Computed values

gallium tantalate (GaTaO4) (space group Cmmm, No. 65) by HSE06 => theoretical bandgap 3.6 eV; vs lab value: GaTaO4 (P2/c): band gap 4.61 eV (powder, diffuse reflectance)
Zr4Mo4Al3Ga (space group Amm2), -1.2% biaxial strain in the (001) plane by PBEsol => theoretical bandgap 0.0 eV
F2LaS2Sb (space group Pmn21, No. 31), ε_biax = +2.25% in the (001) plane by HSE06 => theoretical bandgap 2.4 eV
MgYZn2Pb (space group I-4m2) by r²SCAN+SOC => theoretical bandgap 0.0 eV